{"formula": "LiH2PO3", "sg": "Pna21", "xc": "TASK", "theoretical energy difference ΔE_g between the smallest direct and fundamental band gaps in TASK [eV]": 0.01}
{"formula": "GeO6Ta2", "sg": "C2/c", "xc": "HSE", "magnetic moment per atom [Bohr magnetons per atom]": 0.00}
{"formula": "InS3Sc", "sg": "Cmc21", "xc": "HSE", "electronic dielectric constant": 5.16, "minimum optical phonon frequency at q = 0 [cm⁻¹]": 44, "top of the phonon spectrum at Γ with the LO–TO correction applied [cm⁻¹]": 407}
{"formula": "titanium(IV) sulfide", "sg": "P-3m1", "xc": "r²SCAN", "r2SCAN-calculated ε_inf": 14.88, "experiment": "electronic permittivity = 13.7 (in the basal plane, infrared reflectivity)"}
{"formula": "chromous phosphate", "sg": "P21/c", "xc": "Boltzmann equation in r²SCAN+U", "coherence fraction κ_C/κ_L at 300 K (r2SCAN+U, BTE) [%]": 6.27, "r2SCAN+U BTE mode-averaged phonon linewidth normalized by frequency at 300 K [%]": 1.51}
{"formula": "Au2BaS4Sn", "sg": "I222", "xc": "r²SCAN+rVV10", "magnetic moment per atom [Bohr magnetons per atom]": 0.00}
{"formula": "stannous tungstate", "sg": "Pna21", "xc": "r²SCAN", "K_0 [GPa]": 78, "experiment": "SnWO4 (Pnna): bulk modulus = 73.6 GPa (synchrotron powder XRD in a diamond-anvil cell)"}
{"formula": "GdAlO3 perovskite", "sg": "Pnma", "xc": "r²SCAN", "minimum optical phonon frequency at q = 0 [cm⁻¹]": 96}
{"formula": "CoFeSi", "sg": "Pnma", "xc": "G0W0 from PBEsol", "PBEsol+G0W0 quasiparticle lifetime of electrons 2 eV above the Fermi level [fs]": 2.7, "electron inelastic mean free path at 2 eV (G0W0 on top of PBEsol) [nm]": 1.2, "electron inelastic mean free path at 5 eV (G0W0 on top of PBEsol) [nm]": 0.9, "τ_h at 2 eV (G₀W₀, PBEsol starting point) [fs]": 2.3, "hole IMFP at 2 eV from PBEsol-based G0W0 [nm]": 0.3, "ratio of majority-spin to minority-spin electron inelastic mean free paths at 2 eV (G0W0 on PBEsol)": 4.5}
{"formula": "Ni3RhSi4", "sg": "Pmn21", "xc": "r²SCAN", "elastic shear modulus [GPa]": 78, "elastic modulus [GPa]": 206}
{"formula": "BaHgIn", "sg": "Imm2", "xc": "r²SCAN+rVV10", "current spin polarization P (majority minus minority) [%]": 0.00, "√⟨v_F²⟩ [10⁵ m/s]": 4.15, "smallest unscreened plasma frequency for any polarisation direction [eV]": 2.36, "resistivity–mean free path product [10⁻¹⁶ Ω m²]": 34.7, "ρλ figure of merit along the optimum axis [10⁻¹⁶ Ω m²]": 33.1, "highest ρλ among the transport axes [10⁻¹⁶ Ω m²]": 37.4}
{"formula": "Co3NaNiO8", "sg": "C2/m", "xc": "r²SCAN+U", "max. atomic moment [Bohr magnetons]": 1.03, "volume magnetization μ_0M [T]": 0.00, "energy of the lowest non-ferromagnetic order relative to the ferromagnetic state [meV per magnetic atom]": -13}
{"formula": "lithium borocarbide", "sg": "P63/mmc", "xc": "HSE", "magnetic moment per atom [Bohr magnetons per atom]": 0.00}
{"formula": "ScSnO", "sg": "P4/nmm", "xc": "GGA-PBEsol", "magnetic moment per atom [Bohr magnetons per atom]": 0.00}
{"formula": "orthorhombic magnesium metasilicate perovskite", "xc": "r²SCAN", "maximum directional lattice thermal conductivity at 300 K from the Boltzmann transport equation with r2SCAN [W/(m·K)]": 16.19}
{"formula": "hexagonal Mn3Ge", "sg": "P63/mmc", "case": "(30-31) surface", "xc": "r²SCAN", "electron work function [eV]": 4.26}
{"formula": "Ba2O6SrU", "sg": "P21/c", "xc": "Boltzmann equation in r²SCAN", "coherence fraction κ_C/(κ_P + κ_C) at 300 K from r2SCAN BTE calculations [%]": 19.18, "r2SCAN Boltzmann-transport lattice thermal conductivity anisotropy (highest/lowest direction) at 300 K": 1.14, "minimum principal component of κ_ph(300 K) from the BTE at the r²SCAN level [W/(m·K)]": 1.63, "mean phonon Γ/ω at 300 K (r2SCAN BTE) [%]": 4.26, "r2SCAN BTE lattice thermal conductivity at 300 K, averaged over x, y and z [W/(m·K)]": 1.73}
{"formula": "CuS2Sc", "sg": "P3m1", "xc": "r²SCANh", "theoretical electronic band gap [eV]": 1.77, "experiment": "band gap = 2.05 eV (powder, diffuse reflection spectroscopy)"}
{"formula": "Ca3Na5O10Sb2", "sg": "P1", "xc": "r²SCAN+U", "heat of formation [eV atom⁻¹]": -2.27}
{"formula": "YAuO3", "sg": "Pbcm", "case": "(100) surface", "xc": "r²SCAN", "surface energy γ [J m⁻²]": 0.98}
{"formula": "beta-nickel diphosphate", "xc": "r²SCAN+DMFT at 600 K with no U on the anions", "photon energy at α = 5 × 10⁴ cm⁻¹ for an insulator in DMFT [eV]": 6.0, "DMFT solar absorptance of a 200 nm film [%]": 0.0, "α_DMFT(λ = 633 nm) [per μm]": 0.0, "R(633 nm) from DMFT [%]": 7, "paramagnetic band gap in the DMFT optical calculation [eV]": 5.4}
{"formula": "In4P6S18", "sg": "P21/c", "xc": "strained cells' stresses (r²SCAN+rVV10)", "longitudinal modulus M passed to AMSET [GPa]": 51}
{"formula": "olivine-type Cd2GeO4", "sg": "Pnma", "xc": "HSE", "theoretical lowest direct bandgap [eV]": 2.84, "theoretical band gap in the presence of spin-orbit coupling [eV]": 2.83, "experiment": "band gap = 3.15 eV (indirect)"}
{"formula": "orthorhombic palladium monogermanide", "xc": "r²SCAN+rVV10", "mean atomic volume [A^3/atom]": 15.9, "experiment": "volume = 15.75 Å³/atom (diffraction)"}
{"formula": "LiSbSr", "sg": "Pnma", "xc": "AMSET without the carriers' screening of phonons (r²SCAN's bands fitted to HSE06's, with spin-orbit coupling)", "AMSET hole drift mobility at T = 900 K [cm²/(V s)]": 18, "AMSET power factor S²σ at optimal hole doping at 900 K [μW/(cm K²)]": 6.6, "AMSET thermopower at 900 K for 10¹⁹ cm⁻³ hole doping [μV/K]": 333, "dimensionless figure of merit at 900 K, optimized over hole concentration, for an assumed phonon thermal conductivity": 0.42, "AMSET hole mobility along the second-best axis at 900 K [cm²/(V s)]": 16, "hole POP scattering rate at 900 K (undoped crystal) [per ps]": 249.9}
{"formula": "Ag3AsS4", "sg": "Pmn21", "xc": "HSE", "theoretical lowest direct bandgap [eV]": 1.57}
{"formula": "As2S4Sr", "sg": "P1", "xc": "HSE06 with spin-orbit coupling where it matters, over all directions", "conduction-band effective mass [m_e]": 0.39}
{"formula": "Zn3Te2Se", "sg": "Cc", "xc": "strained cells' levels (r²SCAN, without spin-orbit coupling)", "valence-band deformation potential [eV]": 2.1}
{"formula": "HfReSi", "sg": "P-62m", "xc": "r²SCAN", "resistivity ρ at 300 K [μΩ-cm]": 46.2}
{"formula": "defect chalcopyrite zinc aluminum telluride", "xc": "first-order quasi-harmonic phonons in HSE06 (with r²SCAN's k-mesh correction)", "fraction of the positive contribution to thermal expansion canceled by modes with negative Grüneisen parameters at 300 K (HSE06) [%]": 2}
{"formula": "I2PtTe", "sg": "P21/m", "xc": "r²SCAN+rVV10", "theoretical density [g/cm³]": 7.85, "energy above the convex hull of competing phases [meV/atom]": 21, "cohesive energy [eV atom⁻¹]": 3.14}
{"formula": "ordered Mg0.5Cd0.5Te", "sg": "I-42d", "xc": "r²SCAN+rVV10", "mean atomic volume [A^3/atom]": 34.0}